DFT results

| compound | space group | case | method | remark | result | lab value |
|---|---|---|---|---|---|---|
| Sc2Ti2O7 | C2/m | (021) surface | band alignment in G0W0 (on r2SCAN's bands) | - | quasiparticle ionisation energy (IE) from G_0W_0 8.51 eV; E_vac − E_CBM (G_0W_0) 2.52 eV | - |
| NbCoAs | Pnma | - | r²SCAN | - | ρ_calc 9.01 g/cm3; energy above the convex hull of competing phases 32 meV atom⁻¹; crystal binding energy relative to isolated atoms 5.17 eV per atom; D(E_F) 0.40 per eV per atom | - |
| Sc2InN | P6_3/mmc | (0001) surface | the study of adsorption in HSE06+D4 (starting from r2SCAN's structures) | - | E_ads of CO (HSE06+D4) -3.24 eV | - |
| Ca3Ga11 | Immm | - | r²SCAN | - | ρ_calc 5.36 g/cm3; energy above the convex hull of competing phases 48 meV atom⁻¹; crystal binding energy relative to isolated atoms 3.07 eV per atom; D(E_F) 0.33 per eV per atom | - |
| Nb3VSe6 | P6_322 | - | r2SCAN+rVV10 | the magnetic order is undecided | magnetic moment 0.20 μB per atom | - |
| Pb2Bi2S5 | Pnma | - | HSE06 | - | calculated smallest direct gap 1.86 eV; bandgap calculated with spin–orbit coupling (SOC) 1.17 eV | - |
| Lu2NiMnO6 | P2_1/c | - | r2SCAN+U | - | ρ_calc 8.83 g/cm3; energy above the convex hull of competing phases -13 meV atom⁻¹ | - |
| Ti3NbIn2N2 | P3m1 | (0001) surface | the study of adsorption in HSE06+D4 (starting from r2SCAN's structures) | - | HSE06+D4 adsorption energy of hydrogen -1.39 eV | - |
| La3Cr2N6 | I4/mmm | - | r2SCAN+rVV10 | - | ΔE_f -1.27 eV per atom | - |
| BiScO4 | Cmmm | - | r2SCAN+rVV10 | - | ΔE_f -2.20 eV per atom | - |
| HgCdO2 | C2/m | - | r2SCAN+rVV10 | - | average volume per atom 15.1 A^3/atom | volume = 15.04 Å³/atom (diffraction) |
| Sc4Ni2In5 | Pbam | - | r²SCAN | - | shear modulus 46 GPa; Young's modulus 116 GPa | - |
| BaBiO2(NO3) | Cm | - | HSE06 | - | calculated band gap E_g 3.25 eV | - |
| InSbTe3 | R3m | - | a fit to the RPA's screening (on r2SCAN's bands) | - | inverse screening radius 1.16 Å⁻¹ | - |
| NaSrTa2O6 | Cmmm | - | r2SCAN+rVV10 | - | magnetic moment 0.00 μB per atom | - |
| FeCo6Ga3 | P2_1/m | - | r²SCAN | - | elongation of the Wulff polyhedron 1.004; equilibrium crystal shape (ECS) flatness 1.03; area-averaged γ of the equilibrium crystal shape (ECS) 1.99 J m-2; formation energy of a 5-nanometer particle 0.037 eV per atom; Wulff shape sphericity Ψ 0.93 | - |
| tetragonal copper nitroprusside (CuFe(NO)(CN)5) | - | - | HSE06 | - | calculated band gap E_g 3.93 eV | - |
| Na2HgSiTe4 | I-4 | - | r2SCAN+rVV10 | - | ΔE_f -0.49 eV per atom | - |
| Ba3Sn2 | P4/mbm | - | r²SCAN | - | average volume per atom 43.2 A^3/atom | - |
| ScInS3 | C2/m | (100) surface | r2SCAN+rVV10 | - | electron work function 5.69 eV | - |
| TaCo4Al3 | I4/mmm | (101) surface | r²SCAN | - | electron work function 4.52 eV | - |
| Magnéli phase V6O11 | - | - | a learned potential, on slabs that it relaxed and DFT didn't | - | Wulff-averaged surface energy from slabs optimized by a machine learning interatomic potential without DFT relaxation 1.193 J m-2; area fraction of the dominant facet family in the Wulff shape (MLIP-relaxed slabs, no DFT relaxation) 21 %; flatness of the Wulff polyhedron based on surface slabs relaxed only with a machine-learned force field 1.07; elongation of the equilibrium crystal shape from slabs relaxed with a machine-learned potential rather than DFT 1.29; Wulff particle sphericity Ψ (surface slabs relaxed by a machine-learning force field, not DFT) 0.92 | - |
| La3Al5O12 | Ia-3d | - | r²SCAN | - | (001) surface energy (lowest-energy termination) 1.205 J m-2 | - |
| molybdenum mononitride | P6_3/mmc | (10-13) surface | PBEsol | - | electron work function 4.03 eV | MoN (phase not stated): work function = 5.33 eV (capacitor top electrode material) |